Relaxed structures from a DFT study of Ag on As's site in As2Te3 (C2/m)

They can include metastable forms and reference structures, such as a clean host or a free molecule. Learned potentials proposed many of the starting structures, and made any amorphous part.

A periodic cell (AgAs19Te30, charge -2), relaxed in r2SCAN+rVV10 with forces of up to 0.13 eV/Å left:
50
Lattice="-0.8559 0 9.9521 7.3066 -10.0542 0.0239 7.3066 10.0542 0.0239" pbc="T T T"
Te 5.398 -5.947 0.332
Te 5.399 5.954 0.333
Te 5.311 -1.994 0.365
Te 12.822 0.005 0.37
Te 5.307 2 0.366
As 10.164 -4.043 1.355
As 10.161 4.051 1.354
As 10.315 0.001 1.48
As 2.816 -1.945 1.574
As 2.809 1.953 1.565
Te 7.486 -3.874 2.746
Te 7.486 3.879 2.746
Te 7.38 -7.929 2.848
Te 7.652 0.001 2.777
Te 7.383 7.935 2.848
Te 3.773 0.004 3.295
Te 3.586 -4.023 3.423
Te 11.134 -2.039 3.366
Te 11.133 2.043 3.365
Te 3.588 4.024 3.42
As 8.367 -5.945 4.207
As 8.365 5.949 4.208
As 8.67 -1.992 4.253
Ag 1.159 0.004 4.255
As 8.668 1.995 4.251
As 5.163 -2 5.692
As 5.162 2.005 5.695
As 5.323 -6.003 5.774
As 12.628 0.006 5.798
As 5.323 6.009 5.773
Te 10.144 -3.996 6.576
Te 2.664 -1.991 6.558
Te 10.169 0.003 6.644
Te 2.664 1.997 6.558
Te 10.142 4.001 6.575
Te 6.213 0.001 7.142
Te 6.254 -3.926 7.215
Te 6.255 3.931 7.218
Te 6.339 -8.019 7.258
Te 6.338 8.025 7.254
As 3.517 -3.957 8.564
As 10.959 -2.022 8.599
As 3.465 0.002 8.6
As 10.959 2.031 8.599
As 3.519 3.962 8.563
Te 8.342 -6.004 9.608
Te 8.438 -1.964 9.626
Te 8.437 1.967 9.627
Te 8.341 6.009 9.609
Te 0.993 -0.001 9.672

A periodic cell (AgAs19Te30), relaxed in r2SCAN+rVV10:
50
Lattice="-0.8559 0 9.9521 7.3066 -10.0542 0.0239 7.3066 10.0542 0.0239" pbc="T T T"
Te 5.389 -6.011 0.334
Te 5.336 -2.038 0.339
Te 12.735 0.001 0.334
Te 5.381 6.014 0.342
Te 5.302 2.037 0.376
As 10.091 -4.024 1.403
As 10.107 4.027 1.385
As 10.182 0.002 1.456
As 2.846 -1.945 1.598
As 2.822 1.935 1.613
Te 7.596 0.003 2.732
Te 7.512 -3.956 2.78
Te 7.525 3.989 2.786
Te 7.47 -8.025 2.975
Te 7.534 8.074 2.972
Te 3.952 -0.005 3.228
Te 11.049 -2.011 3.338
Te 11.053 1.997 3.337
Te 3.678 -4.028 3.387
Te 3.644 4.032 3.394
As 8.599 1.996 4.243
As 8.465 -5.977 4.289
As 8.597 -1.983 4.25
As 8.507 6 4.291
Ag 1.453 0.02 4.627
As 5.146 -1.976 5.689
As 5.158 1.981 5.674
As 5.252 -6.008 5.751
As 12.618 0.003 5.783
As 5.239 6.003 5.756
Te 2.621 1.956 6.52
Te 10.073 -3.986 6.57
Te 2.623 -1.979 6.589
Te 10.127 0 6.614
Te 10.079 3.987 6.558
Te 6.227 -3.936 7.166
Te 6.215 0.006 7.151
Te 6.222 3.929 7.167
Te 6.28 -8.028 7.259
Te 6.276 8.026 7.253
As 3.493 -4.012 8.614
As 10.869 -1.985 8.576
As 10.889 1.987 8.588
As 3.482 4.006 8.646
As 3.499 -0.007 8.658
Te 8.325 -1.986 9.612
Te 8.338 1.989 9.62
Te 8.311 -6.025 9.675
Te 0.989 -0.004 9.718
Te 8.321 6.016 9.655

A periodic cell (AgAs19Te30, charge -1, atomic moments summing to 0.7 μB), relaxed in r2SCAN+rVV10:
50
Lattice="-0.8559 0 9.9521 7.3066 -10.0542 0.0239 7.3066 10.0542 0.0239" pbc="T T T"
Te 5.395 -5.982 0.328
Te 5.323 -2.022 0.342
Te 12.785 0.002 0.334
Te 5.319 2.02 0.346
Te 5.401 5.985 0.331
As 10.132 -4.038 1.368
As 10.125 4.039 1.362
As 10.256 0 1.458
As 2.829 -1.936 1.565
As 2.825 1.936 1.564
Te 7.514 -3.924 2.744
Te 7.642 -0.002 2.749
Te 7.507 3.928 2.739
Te 7.45 -8.015 2.898
Te 7.457 8.025 2.896
Te 3.894 -0.002 3.216
Te 11.102 -2.026 3.344
Te 11.098 2.026 3.341
Te 3.615 -4.018 3.388
Te 3.621 4.016 3.39
As 8.421 -5.979 4.226
As 8.647 -1.997 4.244
As 8.643 1.998 4.238
As 8.416 5.981 4.222
Ag 1.372 0.005 4.506
As 5.161 -1.989 5.678
As 5.165 1.989 5.679
As 5.288 -6.009 5.754
As 12.622 0.003 5.781
As 5.286 6.008 5.753
Te 2.643 -1.983 6.548
Te 2.647 1.981 6.541
Te 10.114 -3.994 6.56
Te 10.148 -0.001 6.621
Te 10.113 3.994 6.556
Te 6.221 -0.002 7.14
Te 6.312 -8.026 7.25
Te 6.244 -3.926 7.177
Te 6.248 3.926 7.178
Te 6.31 8.027 7.246
As 3.509 -3.996 8.589
As 10.919 -2.003 8.578
As 3.487 -0.003 8.61
As 10.92 2.007 8.576
As 3.514 3.994 8.593
Te 8.335 -6.005 9.624
Te 8.386 -1.975 9.615
Te 8.387 1.971 9.613
Te 8.328 6.001 9.617
Te 0.99 -0.001 9.667

A periodic cell (AgAs19Te30, charge -2), relaxed in r2SCAN+rVV10 with forces of up to 0.12 eV/Å left:
50
Lattice="-0.8559 0 9.9521 7.3066 -10.0542 0.0239 7.3066 10.0542 0.0239" pbc="T T T"
Te 5.353 -6.086 0.356
Te 5.474 -2.229 0.437
Te 5.472 2.231 0.441
Te 5.349 6.088 0.361
Te 12.619 0.001 0.474
As 2.916 -1.972 1.332
As 2.915 1.968 1.334
As 10.048 0.001 1.392
As 10.076 -4.013 1.476
As 10.082 4.013 1.471
Te 7.36 0.001 2.605
Te 7.491 -4.13 2.804
Te 7.493 4.129 2.802
Te 7.584 -8.032 2.982
Te 7.589 8.023 2.979
Te 3.845 -0.002 3.322
Te 3.808 -4.107 3.387
Te 10.835 -1.964 3.376
Te 10.837 1.963 3.375
Te 3.805 4.102 3.387
As 8.328 -2.016 4.15
As 8.329 2.017 4.149
As 1.391 -0.004 4.337
As 8.751 -6.193 4.553
As 8.753 6.183 4.551
As 5.024 -2.091 5.438
As 5.02 2.098 5.439
As 5.22 -6.062 5.741
As 5.221 6.064 5.748
As 12.664 -0.004 5.897
Te 2.614 -2.04 6.504
Te 2.611 2.041 6.504
Te 10.055 -3.944 6.62
Te 10.15 -0.003 6.569
Te 10.058 3.943 6.618
Te 6.116 0.001 6.795
Te 6.196 -3.978 7.075
Te 6.195 3.974 7.079
Te 6.283 -8.036 7.362
Te 6.29 8.032 7.365
As 3.586 -4.12 8.577
As 3.586 4.123 8.584
As 10.825 -1.98 8.654
As 10.825 1.978 8.65
Ag 4.394 0.002 8.854
Te 8.355 -6.043 9.636
Te 8.283 -2.023 9.584
Te 1.344 -0.003 9.559
Te 8.283 2.021 9.584
Te 8.355 6.042 9.631

A periodic cell (AgAs19Te30), relaxed in r2SCAN+rVV10 with forces of up to 0.10 eV/Å left:
50
Lattice="-0.8559 0 9.9521 7.3066 -10.0542 0.0239 7.3066 10.0542 0.0239" pbc="T T T"
Te 5.406 6.054 0.348
Te 5.41 -6.064 0.359
Te 5.377 -1.976 0.39
Te 12.67 0.001 0.42
Te 5.366 1.973 0.384
As 10.205 -4.03 1.439
As 2.775 -1.969 1.394
As 10.153 0 1.369
As 2.768 1.96 1.389
As 10.202 4.027 1.429
Te 7.462 -4.044 2.712
Te 7.403 -0.001 2.705
Te 7.452 4.034 2.701
Te 7.487 -8.014 2.813
Te 7.487 8.009 2.795
Te 3.683 -4.011 3.34
Te 3.695 4 3.345
Te 10.917 -2.021 3.396
Te 3.614 -0.009 3.403
Te 10.912 2.024 3.398
As 8.418 -2.015 4.176
As 8.411 2.012 4.174
As 8.55 -6.029 4.289
As 1.15 -0.009 4.254
As 8.536 6.018 4.273
As 5.372 -2.012 5.719
As 5.381 2.013 5.717
As 5.29 -6.019 5.765
As 12.607 0.001 5.763
As 5.278 6.022 5.758
Te 10.116 -4.025 6.645
Te 10.137 0 6.563
Te 10.129 4.03 6.645
Te 2.877 -1.898 6.7
Te 2.882 1.888 6.681
Te 6.479 -0.001 7.071
Te 6.303 -8.039 7.226
Te 6.3 8.034 7.221
Te 6.324 -4.01 7.258
Te 6.319 4.017 7.252
As 3.605 -4.027 8.614
As 10.894 -1.998 8.567
Ag 3.516 0 8.624
As 10.896 1.998 8.565
As 3.591 4.023 8.603
Te 8.361 -6.057 9.617
Te 8.376 -2.024 9.618
Te 8.371 2.017 9.607
Te 8.365 6.052 9.609
Te 0.797 -0.005 9.787

A periodic cell (AgAs19Te30, atomic moments summing to 1.3 μB), relaxed in r2SCAN+rVV10:
50
Lattice="-0.8559 0 9.9521 7.3066 -10.0542 0.0239 7.3066 10.0542 0.0239" pbc="T T T"
Te 5.404 -6.055 0.371
Te 5.42 -2.047 0.371
Te 5.419 2.043 0.37
Te 5.402 6.055 0.372
Te 12.724 0.004 0.498
As 10.133 -3.938 1.407
As 2.881 -2.04 1.449
As 10.178 0.006 1.412
As 10.14 3.942 1.403
As 2.891 2.029 1.458
Te 7.362 0.006 2.562
Te 7.445 -4.045 2.715
Te 7.438 4.042 2.712
Te 7.586 -8.02 2.94
Te 7.577 8.019 2.933
Te 3.766 -4.108 3.388
Te 10.847 -1.982 3.436
Te 3.787 -0.008 3.376
Te 10.849 1.984 3.433
Te 3.781 4.103 3.4
As 8.314 -1.976 4.13
As 8.318 1.978 4.132
As 8.664 -6.087 4.421
As 1.339 -0.002 4.354
As 8.643 6.068 4.397
As 5.046 -2.096 5.487
As 5.028 2.097 5.459
As 5.35 -6.056 5.803
As 5.343 6.059 5.794
As 12.777 -0.003 5.887
Te 2.6 -2.081 6.516
Te 2.587 2.08 6.507
Te 10.277 0 6.594
Te 10.168 3.953 6.644
Te 10.164 -3.951 6.65
Te 5.869 0.002 7.012
Te 6.253 -3.945 7.131
Te 6.246 3.94 7.104
Te 6.386 -8.026 7.372
Te 6.384 8.02 7.373
Ag 3.503 -0.001 8.5
As 3.618 -4.103 8.599
As 10.959 -1.974 8.604
As 10.959 1.975 8.597
As 3.619 4.109 8.608
Te 8.402 -1.984 9.572
Te 8.401 1.98 9.559
Te 8.384 6.014 9.641
Te 8.39 -6.023 9.656
Te 1.039 0.004 9.782

A periodic cell (AgAs19Te30, charge -1, atomic moments summing to 0.7 μB), relaxed in r2SCAN+rVV10:
50
Lattice="-0.8559 0 9.9521 7.3066 -10.0542 0.0239 7.3066 10.0542 0.0239" pbc="T T T"
Te 5.389 -6.116 0.403
Te 5.499 -2.172 0.371
Te 5.489 2.168 0.371
Te 5.387 6.111 0.4
Te 12.702 0 0.487
As 2.966 -2.059 1.382
As 10.137 -0.003 1.441
As 2.955 2.058 1.382
As 10.042 -3.94 1.46
As 10.046 3.938 1.455
Te 7.378 -0.005 2.577
Te 7.479 -4.08 2.77
Te 7.472 4.07 2.762
Te 7.625 -8.04 2.933
Te 7.631 8.039 2.93
Te 3.88 -0.002 3.348
Te 3.81 -4.091 3.424
Te 10.819 -1.977 3.425
Te 10.814 1.977 3.425
Te 3.805 4.092 3.423
As 8.295 -1.999 4.165
As 8.291 1.996 4.163
As 1.417 0 4.325
As 8.756 6.235 4.549
As 8.752 -6.237 4.554
As 5.018 -2.069 5.43
As 5.006 2.077 5.42
As 5.237 -6.05 5.73
As 5.232 6.051 5.727
As 12.724 -0.004 5.863
Te 2.591 -2.054 6.477
Te 2.584 2.051 6.469
Te 10.221 -0.004 6.596
Te 10.087 -3.942 6.653
Te 10.094 3.94 6.652
Te 5.967 0.003 6.96
Te 6.208 -3.975 7.062
Te 6.201 3.975 7.055
Te 6.319 -8.025 7.329
Te 6.319 8.017 7.329
As 10.905 -1.969 8.62
As 10.908 1.968 8.613
As 3.664 -4.184 8.655
Ag 3.875 -0.006 8.677
As 3.656 4.18 8.653
Te 8.342 -1.989 9.583
Te 8.345 1.99 9.584
Te 8.391 -6.021 9.658
Te 1.297 -0.002 9.659
Te 8.398 6.016 9.656

A periodic cell (AgAs19Te30, charge +1, atomic moments summing to 0.7 μB), relaxed in r2SCAN+rVV10:
50
Lattice="-0.8559 0 9.9521 7.3066 -10.0542 0.0239 7.3066 10.0542 0.0239" pbc="T T T"
Te 5.401 -6.07 0.391
Te 5.483 -2.079 0.406
Te 5.456 2.052 0.375
Te 5.394 6.054 0.382
Te 12.776 -0.001 0.498
As 10.096 -3.899 1.391
As 10.246 0.004 1.45
As 2.911 2.064 1.449
As 10.112 3.904 1.397
As 2.925 -2.078 1.454
Te 7.388 0.002 2.571
Te 7.401 -3.982 2.672
Te 7.401 3.985 2.68
Te 7.575 -8.017 2.903
Te 7.58 8.01 2.883
Te 3.769 -4.093 3.42
Te 3.798 -0.005 3.37
Te 3.78 4.088 3.425
Te 10.832 -2.005 3.469
Te 10.831 2.005 3.482
As 8.291 -1.978 4.144
As 8.29 1.977 4.15
As 1.332 -0.006 4.313
As 8.659 -6.142 4.443
As 8.643 6.124 4.42
As 4.974 -2.115 5.445
As 4.948 2.121 5.401
As 5.37 -6.062 5.79
As 5.353 6.068 5.783
As 12.857 -0.003 5.89
Te 2.513 -2.116 6.49
Te 2.494 2.114 6.463
Te 10.352 -0.003 6.584
Te 10.175 -3.944 6.676
Te 10.194 3.953 6.678
Te 5.732 -0.001 7.04
Te 6.234 -3.937 7.103
Te 6.212 3.933 7.076
Te 6.407 -8.008 7.388
Te 6.404 8.003 7.387
Ag 3.485 -0.016 8.485
As 3.649 -4.147 8.635
As 10.99 -1.966 8.597
As 10.989 1.966 8.592
As 3.627 4.15 8.617
Te 8.428 -1.942 9.574
Te 8.431 1.946 9.57
Te 8.388 -5.998 9.662
Te 8.4 5.99 9.66
Te 1.1 -0.003 9.766

A periodic cell (AgAs19Te30, charge +1, atomic moments summing to 0.7 μB), relaxed in r2SCAN+rVV10 with forces of up to 0.16 eV/Å left:
50
Lattice="-0.8559 0 9.9521 7.3066 -10.0542 0.0239 7.3066 10.0542 0.0239" pbc="T T T"
Te 0.807 0.038 0.224
Te 5.379 -6.108 0.342
Te 12.654 0.036 0.252
Te 5.387 6.15 0.309
Te 5.421 -2.06 0.399
Te 5.401 2.102 0.371
As 10.128 -3.879 1.284
As 10.116 3.974 1.292
As 9.935 0.055 1.436
As 2.839 -2.148 1.508
As 2.855 2.205 1.556
Te 7.4 0.031 2.442
Te 7.423 -4.079 2.713
Te 7.383 4.141 2.658
Te 7.653 -7.999 2.914
Te 7.632 8.071 2.861
Te 3.62 -4.02 3.324
Te 10.788 -1.958 3.342
Te 3.833 0.005 3.449
Te 10.753 2.042 3.365
Te 3.667 4.069 3.355
As 8.301 -2 4.089
As 8.251 2.08 4.086
As 1.363 0.02 4.332
As 8.524 5.971 4.391
As 8.587 -5.91 4.452
As 5.177 -1.956 5.702
As 5.107 1.977 5.659
As 5.311 6.035 5.748
As 5.382 -5.973 5.758
As 12.722 0.045 5.792
Te 10.098 -3.986 6.51
Te 10.212 0.046 6.485
Te 10.163 4.074 6.495
Te 2.694 1.973 6.748
Te 2.75 -1.939 6.754
Te 6.328 0.031 7.021
Te 6.318 -3.95 7.234
Te 6.253 3.993 7.172
Te 6.322 -7.998 7.329
Te 6.308 8.069 7.305
As 10.916 -1.991 8.414
As 10.901 2.075 8.42
As 3.645 -4.013 8.596
As 3.606 4.061 8.582
Ag 3.639 0.014 8.665
Te 8.33 -1.985 9.493
Te 8.327 2.06 9.482
Te 8.376 6.082 9.604
Te 8.361 -6.034 9.66

A periodic cell (AgAs19Te30), relaxed in r2SCAN+rVV10:
50
Lattice="-0.8559 0 9.9521 7.3066 -10.0542 0.0239 7.3066 10.0542 0.0239" pbc="T T T"
Te 5.413 2.063 0.311
Te 5.389 6.036 0.35
Te 5.414 -6.065 0.372
Te 5.475 -2.083 0.357
Te 12.757 -0.001 0.474
As 10.091 -3.927 1.397
As 10.218 -0.002 1.402
As 2.913 2.051 1.431
As 10.117 3.913 1.387
As 2.973 -2.064 1.454
Te 7.384 -0.006 2.544
Te 7.465 -4.046 2.724
Te 7.451 4.036 2.703
Te 7.591 -8.019 2.932
Te 7.61 8.019 2.9
Te 3.793 -4.116 3.428
Te 10.863 -1.975 3.398
Te 3.832 0.007 3.355
Te 10.851 1.982 3.43
Te 3.794 4.126 3.406
As 8.329 -1.986 4.123
As 8.315 1.979 4.123
As 1.366 0 4.336
As 8.662 6.122 4.431
As 8.685 -6.138 4.469
As 4.967 -2.104 5.442
As 4.927 2.117 5.397
As 5.359 -6.045 5.778
As 5.319 6.061 5.765
As 12.816 -0.005 5.888
Te 2.496 2.121 6.435
Te 2.527 -2.107 6.474
Te 10.134 -3.924 6.624
Te 10.31 0.002 6.575
Te 10.184 3.956 6.635
Te 6.239 -3.923 7.085
Te 5.724 0.004 7.058
Te 6.195 3.932 7.061
Te 6.405 -8.014 7.369
Te 6.394 7.997 7.362
Ag 3.467 -0.025 8.478
As 3.66 -4.121 8.644
As 10.959 -1.985 8.58
As 10.975 1.985 8.572
As 3.603 4.129 8.595
Te 8.398 -1.958 9.54
Te 8.408 1.993 9.533
Te 8.37 -6.009 9.647
Te 8.411 6.017 9.654
Te 1.103 -0.007 9.767

A periodic cell (AgAs19Te30, charge -1, atomic moments summing to 0.7 μB), relaxed in r2SCAN+rVV10:
50
Lattice="-0.8559 0 9.9521 7.3066 -10.0542 0.0239 7.3066 10.0542 0.0239" pbc="T T T"
Te 5.382 2.084 0.285
Te 5.357 6.062 0.339
Te 5.389 -6.077 0.371
Te 5.47 -2.117 0.387
Te 12.674 0.007 0.468
As 10.062 -3.966 1.446
As 2.948 -2.047 1.435
As 10.119 0.004 1.374
As 2.86 2.015 1.37
As 10.091 3.951 1.388
Te 7.328 -0.009 2.501
Te 7.479 -4.092 2.744
Te 7.429 4.081 2.68
Te 7.596 8.039 2.903
Te 7.584 -8.017 2.96
Te 3.818 0.012 3.318
Te 3.755 -4.104 3.372
Te 10.812 -1.942 3.37
Te 10.795 1.993 3.413
Te 3.797 4.134 3.374
As 8.282 -1.983 4.101
As 8.26 1.985 4.077
As 1.376 0.002 4.339
As 8.652 6.129 4.42
As 8.73 -6.169 4.512
As 4.98 2.127 5.406
As 5.041 -2.066 5.458
As 5.277 6.084 5.745
As 5.379 -6.044 5.795
As 12.777 0.008 5.887
Te 2.546 2.103 6.413
Te 2.598 -2.063 6.476
Te 10.094 -3.901 6.601
Te 10.264 0.025 6.552
Te 10.199 3.973 6.597
Te 5.848 0.023 6.99
Te 6.264 -3.915 7.104
Te 6.191 3.973 7.051
Te 6.394 -8.026 7.392
Te 6.358 8.012 7.352
As 3.653 -4.118 8.626
As 10.883 -1.971 8.591
Ag 3.603 -0.081 8.561
As 10.919 1.982 8.585
As 3.575 4.14 8.588
Te 8.335 -1.964 9.536
Te 8.363 2.021 9.502
Te 8.34 -6.004 9.627
Te 8.398 6.04 9.612
Te 1.086 0.006 9.714

A periodic cell (AgAs19Te30, charge -1, atomic moments summing to 0.7 μB), relaxed in r2SCAN+rVV10:
50
Lattice="-0.8559 0 9.9521 7.3066 -10.0542 0.0239 7.3066 10.0542 0.0239" pbc="T T T"
Te 5.391 2.099 0.306
Te 5.408 -6.079 0.408
Te 5.485 -2.08 0.38
Te 5.386 6.127 0.392
Te 12.714 0.034 0.485
As 2.95 -2.083 1.43
As 10.156 0.034 1.411
As 2.841 2.042 1.375
As 10.101 3.951 1.418
As 10.026 -3.889 1.485
Te 7.358 0.035 2.53
Te 7.441 4.091 2.688
Te 7.5 -4.021 2.772
Te 7.615 8.048 2.894
Te 7.608 -8.013 2.97
Te 3.85 0.023 3.337
Te 3.756 -4.081 3.369
Te 10.813 -1.912 3.401
Te 10.796 2.014 3.431
Te 3.789 4.126 3.418
As 8.26 2.018 4.11
As 8.293 -1.936 4.153
As 1.409 -0.002 4.35
As 8.669 6.155 4.435
As 8.756 -6.198 4.57
As 4.969 2.115 5.407
As 5.013 -2.026 5.46
As 5.253 6.082 5.727
As 5.434 -6.039 5.805
As 12.877 0.032 5.895
Te 2.54 2.09 6.445
Te 2.552 -2.089 6.459
Te 10.361 0.047 6.548
Te 10.104 -3.88 6.626
Te 10.259 3.988 6.608
Te 5.788 0.014 7.046
Te 6.192 3.983 7.035
Te 6.27 -3.887 7.1
Te 6.448 -8.003 7.422
Te 6.373 8.003 7.352
As 10.935 -1.949 8.603
Ag 3.536 -0.086 8.565
As 10.949 2.005 8.574
As 3.716 -4.115 8.682
As 3.63 4.187 8.692
Te 8.392 2.03 9.5
Te 8.371 -1.926 9.554
Te 8.441 6.036 9.632
Te 8.36 -5.965 9.673
Te 1.042 0.021 9.743

A periodic cell (AgAs19Te30, charge -2), relaxed in r2SCAN+rVV10 with forces of up to 0.11 eV/Å left:
50
Lattice="-0.8559 0 9.9521 7.3066 -10.0542 0.0239 7.3066 10.0542 0.0239" pbc="T T T"
Te 5.382 -6.105 0.357
Te 5.458 -2.198 0.407
Te 5.458 2.185 0.416
Te 5.384 6.087 0.366
Te 12.648 -0.008 0.462
As 2.898 -1.997 1.363
As 10.084 -0.01 1.379
As 2.896 1.974 1.365
As 10.074 -4.011 1.477
As 10.079 3.993 1.479
Te 7.374 -0.01 2.57
Te 7.521 -4.125 2.781
Te 7.521 4.109 2.786
Te 7.617 -8.036 3.001
Te 7.619 8.01 2.995
Te 3.868 -0.011 3.298
Te 3.83 -4.117 3.367
Te 10.848 -1.969 3.365
Te 10.853 1.946 3.357
Te 3.818 4.092 3.363
As 8.334 -2.012 4.126
As 8.339 1.996 4.125
As 1.442 -0.014 4.362
As 8.794 -6.214 4.573
As 8.802 6.192 4.571
As 5.068 -2.101 5.441
As 5.067 2.086 5.437
As 5.297 -6.076 5.763
As 5.306 6.057 5.769
As 12.727 -0.01 5.891
Te 2.636 -2.058 6.466
Te 10.215 -0.012 6.546
Te 2.635 2.034 6.465
Te 10.126 -3.951 6.59
Te 10.123 3.928 6.591
Te 6.012 -0.006 6.888
Te 6.241 -3.971 7.082
Te 6.247 3.944 7.084
Te 6.349 -8.041 7.364
Te 6.351 8.022 7.368
As 3.634 -4.139 8.63
As 10.854 -1.992 8.627
As 10.856 1.969 8.62
As 3.637 4.126 8.631
Ag 4.059 -0.004 8.792
Te 8.311 -2.023 9.546
Te 8.383 -6.042 9.625
Te 1.215 -0.017 9.621
Te 8.316 2.006 9.555
Te 8.382 6.019 9.624

A periodic cell (AgAs19Te30, charge -2), relaxed in r2SCAN+rVV10:
50
Lattice="-0.8559 0 9.9521 7.3066 -10.0542 0.0239 7.3066 10.0542 0.0239" pbc="T T T"
Te 5.411 -2.105 0.348
Te 5.398 -6.098 0.373
Te 5.409 2.107 0.353
Te 5.396 6.103 0.379
Te 12.654 0.003 0.468
As 2.848 -2.007 1.356
As 10.088 0 1.371
As 2.844 2.002 1.355
As 10.062 -3.975 1.483
As 10.067 3.975 1.477
Te 7.35 0.002 2.536
Te 7.513 -4.087 2.742
Te 7.514 4.09 2.743
Te 7.607 -8.026 2.981
Te 7.612 8.022 2.978
Te 3.801 -4.095 3.348
Te 3.843 -0.001 3.284
Te 3.797 4.096 3.348
Te 10.821 -1.952 3.368
Te 10.827 1.953 3.363
As 8.296 -1.986 4.114
As 8.301 1.99 4.113
As 1.427 -0.002 4.359
As 8.784 -6.207 4.559
As 8.788 6.199 4.558
As 5.064 -2.062 5.44
As 5.061 2.069 5.436
As 5.314 -6.056 5.755
As 5.313 6.055 5.755
As 12.782 -0.004 5.88
Te 2.613 -2.056 6.448
Te 2.611 2.054 6.447
Te 10.272 -0.002 6.54
Te 10.143 -3.937 6.58
Te 10.145 3.936 6.577
Te 5.909 0.003 6.97
Te 6.256 -3.945 7.06
Te 6.253 3.942 7.059
Te 6.373 -8.02 7.356
Te 6.374 8.014 7.358
As 10.879 -1.982 8.601
Ag 3.663 0.002 8.643
As 10.882 1.98 8.596
As 3.657 -4.128 8.68
As 3.657 4.13 8.689
Te 8.331 -2.009 9.52
Te 8.333 2.009 9.522
Te 8.38 -6.018 9.616
Te 8.38 6.018 9.613
Te 0.998 -0.005 9.699

A periodic cell (AgAs19Te30, charge -1, atomic moments summing to 0.7 μB), relaxed in r2SCAN+rVV10:
50
Lattice="-0.8559 0 9.9521 7.3066 -10.0542 0.0239 7.3066 10.0542 0.0239" pbc="T T T"
Te 5.416 2.091 0.316
Te 5.397 -6.094 0.382
Te 5.468 -2.111 0.369
Te 5.376 6.074 0.363
Te 12.707 -0.002 0.48
As 10.059 -3.953 1.447
As 2.936 -2.052 1.414
As 10.147 -0.002 1.395
As 2.887 2.035 1.387
As 10.089 3.937 1.425
Te 7.363 -0.008 2.534
Te 7.488 -4.068 2.74
Te 7.466 4.062 2.714
Te 7.597 -8.027 2.949
Te 7.612 8.027 2.923
Te 3.851 0.005 3.331
Te 3.794 -4.104 3.387
Te 10.826 -1.962 3.384
Te 10.813 1.977 3.411
Te 3.802 4.114 3.383
As 8.299 -1.987 4.125
As 8.284 1.983 4.115
As 1.403 -0.001 4.335
As 8.74 -6.186 4.515
As 8.716 6.167 4.479
As 5.02 -2.072 5.441
As 4.992 2.1 5.41
As 5.29 6.067 5.749
As 5.331 -6.049 5.764
As 12.797 -0.004 5.874
Te 2.559 2.073 6.444
Te 2.575 -2.081 6.465
Te 10.118 -3.921 6.615
Te 10.292 0.004 6.559
Te 10.168 3.947 6.626
Te 5.827 0.008 7.003
Te 6.246 -3.937 7.073
Te 6.211 3.958 7.052
Te 6.38 -8.022 7.36
Te 6.365 8.008 7.354
As 10.918 -1.975 8.596
Ag 3.607 -0.056 8.573
As 10.935 1.974 8.585
As 3.624 4.146 8.627
As 3.672 -4.138 8.657
Te 8.367 -1.974 9.54
Te 8.381 2.008 9.529
Te 8.372 -6.011 9.638
Te 8.412 6.022 9.637
Te 1.103 -0.002 9.724

A periodic cell (AgAs19Te30, charge -2), relaxed in r2SCAN+rVV10:
50
Lattice="-0.8559 0 9.9521 7.3066 -10.0542 0.0239 7.3066 10.0542 0.0239" pbc="T T T"
Te 5.373 -6.119 0.39
Te 5.442 -2.2 0.415
Te 5.441 2.198 0.42
Te 5.373 6.124 0.393
Te 12.663 0 0.479
As 2.867 -1.993 1.31
As 2.867 1.988 1.311
As 10.081 -0.001 1.411
As 10.043 -3.971 1.51
As 10.044 3.971 1.5
Te 7.361 0 2.573
Te 7.516 -4.127 2.809
Te 7.515 4.125 2.809
Te 7.606 -8.03 3.01
Te 7.607 8.028 3.006
Te 3.856 -0.004 3.314
Te 3.799 -4.083 3.395
Te 10.81 -1.96 3.405
Te 10.811 1.961 3.4
Te 3.801 4.079 3.396
As 8.297 -2.005 4.155
As 8.298 2.007 4.154
As 1.426 -0.004 4.362
As 8.799 -6.249 4.615
As 8.797 6.244 4.614
As 5.016 -2.057 5.39
As 5.015 2.061 5.389
As 5.234 -6.043 5.717
As 5.23 6.041 5.723
As 12.758 -0.005 5.892
Te 2.621 -2.029 6.483
Te 2.621 2.025 6.481
Te 10.085 -3.945 6.629
Te 10.241 -0.001 6.557
Te 10.09 3.94 6.622
Te 6.08 0 6.81
Te 6.211 -3.965 7.037
Te 6.205 3.956 7.041
Te 6.322 -8.004 7.348
Te 6.325 7.998 7.351
As 10.87 -1.969 8.621
As 10.871 1.967 8.618
As 3.658 -4.162 8.672
As 3.657 4.163 8.684
Ag 4.236 0 8.801
Te 8.377 -6.018 9.635
Te 8.313 -2.015 9.582
Te 1.207 -0.004 9.588
Te 8.313 2.01 9.579
Te 8.378 6.014 9.628

A periodic cell (AgAs19Te30, charge -1, atomic moments summing to 0.7 μB), relaxed in r2SCAN+rVV10 with forces of up to 0.10 eV/Å left:
50
Lattice="-0.8559 0 9.9521 7.3066 -10.0542 0.0239 7.3066 10.0542 0.0239" pbc="T T T"
Te 5.391 2.07 0.317
Te 5.403 -6.082 0.389
Te 5.445 -2.097 0.367
Te 5.378 6.062 0.377
Te 12.697 -0.001 0.499
As 2.931 -2.043 1.448
As 10.144 -0.005 1.395
As 2.875 2.027 1.422
As 10.1 3.93 1.426
As 10.072 -3.952 1.452
Te 7.333 -0.013 2.513
Te 7.476 -4.085 2.744
Te 7.459 4.065 2.714
Te 7.589 -8.029 2.984
Te 7.604 8.025 2.953
Te 3.834 0.005 3.342
Te 3.786 -4.126 3.39
Te 10.82 -1.955 3.404
Te 10.811 1.961 3.426
Te 3.792 4.131 3.379
As 8.284 -1.982 4.112
As 8.274 1.968 4.104
As 1.398 -0.006 4.382
As 8.724 -6.161 4.511
As 8.694 6.131 4.464
As 4.996 2.109 5.433
As 5.02 -2.085 5.466
As 5.396 -6.054 5.817
As 5.364 6.072 5.802
As 12.848 -0.007 5.922
Te 2.55 2.101 6.434
Te 2.568 -2.094 6.474
Te 10.174 -3.911 6.606
Te 10.336 0.003 6.567
Te 10.212 3.938 6.613
Te 5.797 0.007 7.031
Te 6.261 -3.914 7.116
Te 6.229 3.931 7.094
Te 6.427 -8.021 7.423
Te 6.415 8.002 7.42
Ag 3.502 -0.042 8.535
As 10.92 -1.984 8.611
As 10.94 1.981 8.6
As 3.606 4.134 8.634
As 3.655 -4.129 8.667
Te 8.366 -1.976 9.527
Te 8.383 1.999 9.518
Te 8.36 -6.01 9.649
Te 8.398 6.015 9.651
Te 1.042 -0.003 9.768
